Calculations on Cr substituting for Co in Pb2CoTeO6 (C2/m) (1 in 4) with PBEsol yield a net spin magnetic moment per cell of 11.07 μ_B and a maximum atom-resolved spin moment of 2.467 μ_B.
With PBEsol, we obtain for a (110) film of TiRh8 (about 11 Å thick ({100} on the underlying cubic axes), with Ru for the outermost Rh) an average nearest-neighbor distance of 2.613 angstrom, a thickness between the outermost atoms of 9.371 angstrom and a distance from a substituted site to the nearest host atom in the film of 2.588 angstrom.
With TASK, we obtain for the (11-20) surface of NaO (P63/mmc) (5.5 Å film) an ionization potential of 2.90 eV.
Calculations on the Mg₂Cd₃SeTe₄(112̄0) surface (R3m, no. 160) (film 6.8 angstroms in thickness) with HSE06 yield a calculated bandgap of 2.53 eV.
Calculations on the (001) surface of HfCoSi2 (Cmcm) (7.8 Å film) with PBEsol yield a surface energy per unit area of 1.81 J/m2.
With PBEsol, we obtain for Se on the P site (next to 3 Pd) in La₂PtPdP₂ (P6̄m2, no. 187) (on 1 of 8 sublattice sites) a substitutional energy of -0.04 eV.
Calculations on BaMg₅Au₂ (Immm, no. 71) with optPBE-vdW yield a DOS near EF (about ±0.4 eV) of 0.565 states/eV per atom.
Calculations on Hf₆MnAs₂ (P6̄2m, no. 189) with r2SCAN yield a calculated bandgap of 0.00 eV.
With HSE06, we obtain for the LiScSi₂O₆(001) surface (C2/c, no. 15) (film 7.5 angstroms in thickness) a calculated direct band gap of 4.185 eV.
With HSE06, we obtain for the Nb₂Ir₂In(100) surface (P4/mbm, no. 127) (film 3.8 angstroms in thickness) a workfunction of 4.34 eV.
With HSE06, we obtain for Sr₄Ag₄TeS₃Br₄ (I4mm, no. 107) (remark: doubtful: the cell and its end members may not have kept one structure) a ΔE_mix vs. P4/nmm SrAgTeBr and P4/nmm SrAgSBr of 14.60 meV per atom.
With HSE06, we obtain for a neutral W-on-Mo antisite defect (site 2 of 5) in WMo₁₁ (Immm, no. 71) (24 atoms/cell) a DOS near EF (about ±0.4 eV) of 0.441 states/eV per atom.
With HSE06, we obtain for N on the C site (site 3 of 5) in Nb₂Si₃C₅ (P3m1, no. 156) (on 1 of 20 sublattice sites) a substitutional energy of -1.92 eV.
Calculations on vanadium on the Co site in L12-ordered CoPt₃ (on 1 of 8 sublattice sites) with PBEsol+SOC yield a DOS near EF (about ±0.4 eV) of 1.333 states/eV per atom, a net spin magnetic moment per cell of 18.04 μ_B, a maximum atom-resolved spin moment of 1.909 μ_B and a highest atom-resolved orbital moment mL in absolute value of 0.060 μ_B.
With r2SCAN+D3(BJ), we obtain for Bi₃InSb₂Te₉ (Cm, no. 8) a cell volume per atom of 33.6 Å³ per atom.
Calculations on the Zr₂Pd₃NiAl₂(112̄0) surface (P3m1, no. 156) (film 8.4 angstroms in thickness) with SOGGA yield a workfunction of 4.31 eV.
Calculations on the PtNi₂Cu₃(112̄0) surface (P6̄m2, no. 187) (film 6.4 angstroms in thickness) with HSE06 yield a DOS near EF (about ±0.2 eV) of 0.278 states/eV per atom, a spin polarisation in the vicinity of the Fermi level of -5.06 % and a maximum atom-resolved spin moment of 1.028 μ_B.
Calculations on Ta₃NbCo₄P₄ (Pm, no. 6) with SOGGA11 yield a cell volume per atom of 13.2 Å³ per atom.
With r2SCAN+rVV10, we obtain for Mn₂NiO₈ (P3̄, no. 147) a cell parameter a of 4.893 angstrom, a unit-cell edge length c of 6.769 angstrom, a mass density of 3.509 g/cc, an average nearest-neighbor distance of 1.628 angstrom and a mean layer spacing of 6.769 angstrom.
Calculations on a neutral Ga vacancy defect (next to 3 As and 1 P) in Ga₅P₃As₂ (Imm2, no. 44) (50 atoms/cell) with AK13 (remark: doubtful: the moment doesn't fit the electron count, so bands are partly filled on this k-mesh) yield a calculated widest band gap in the vicinity of the Fermi level of 1.484 eV and a calculated E_gap (HOMO-LUMO) of 0.000 eV. When undoped GaAs0.4P0.6 (alloy, F-43m) is measured, the band gap is 2.1 eV (300 K).
With PBEsol, we obtain for a neutral Ti vacancy defect (next to 8 Ti) in Ti₃In (Fm3̄m, no. 225) (32-atom supercell, Ti-rich conditions) a formation energy E_f of 0.97 eV.
With r2SCAN, we obtain for the CoNi₂Au₃Sn₆(100) surface (C2/m, no. 12) (film 19.0 angstroms in thickness) a workfunction of 4.65 eV.
With PBEsol, we obtain for the GaB₂P₃(100) surface (Imm2, no. 44) (film 5.1 angstroms in thickness) a calculated bandgap of 0.00 eV.
Calculations on a neutral Mg-on-Au antisite in CaMg4Au2 (P42/mnm) (28-atom cell) with r2SCAN yield a mean outward displacement of first-shell atoms from the defect site of 0.146 angstrom and a largest atomic shift in the host crystal of 0.214 angstrom.
Calculations on the Mg₅STe₄(100) surface (I4̄m2, no. 119) (film 9.0 angstroms in thickness) with mBEEF (remark: doubtful: the cells may differ in a second way, such as a distortion that only some of them made, so their differences needn't come from the stated change) yield an electron affinity (EA) of 3.08 eV.
Calculations on a neutral Au vacancy defect in Co₂AuS₄ (I4₁/amd, no. 141) (28-atom supercell, referenced to the pure elements) with r2SCAN yield a formation energy E_f of 0.94 eV.
Calculations on a 2D sheet of CdI2-type calcium diiodide (4L) with rVV10 yield a calculated direct band gap of 3.970 eV.
With r2SCAN, we obtain for Mn on the Ni site (site 3 of 7) in IrNi₇GeSi₇ (Pm, no. 6) (Mn doping level: 14.3%) a cell parameter a of 5.268 angstrom, a lattice parameter b of 3.228 angstrom, a unit-cell edge length c of 11.68 angstrom, an average of the 10 shortest interatomic distances from the doping site of 2.516 angstrom and a volume change per atom of -0.057 %.
Calculations on vanadium on the Si site in Hf₂GeSiO₈ (Cmm2, no. 35) (on 1 of 4 sublattice sites) with PBEsol (remark: doubtful) yield a calculated widest band gap in the vicinity of the Fermi level of 1.141 eV.
Calculations on a neutral Zn vacancy defect in Mg₄Zn₃ (P6/mmm, no. 191) (42 atoms/cell) with r2SCAN yield a mean outward displacement of first-shell atoms from the defect site of -0.051 angstrom and a largest atomic shift in the host crystal of 0.051 angstrom.
Calculations on Ti2AgAu3 (Imma) with PBEsol yield a cell volume per atom of 16.6 Å³ per atom.
With r2SCAN+D3(BJ)-ATM+SOC, we obtain for Ti10SiGe (C2/m) a ΔEf of -0.29 eV/atom.